alforsite (Ba5(PO4)3Cl): theory against experiment

Density
- calculated, r²SCAN: 4.75 g/cm³
- calculated, HSE06: 4.72 g/cm³
- expt.: 4.83 g/cm³ (alforsite, apatite type)

Volume
- calculated, HSE06: 16.85 Å³/atom
- calculated, r²SCAN: 16.77 Å³/atom
- expt.: 16.68 Å³/atom (diffraction)